Simulation summary

formula; space group; theory; remark; result; experiment
Heusler TiNi2Ga; Fm-3m, #225; PBEsol; -; cell volume per atom 12.3 Å³/atom; volume 12.71 Å³/atom (diffraction)
D022 TiAl3; I4/mmm, #139; SevenNet-l3i5 (machine-learned potential); without LO-TO splitting; top zone-centre optical mode 322 1/cm; -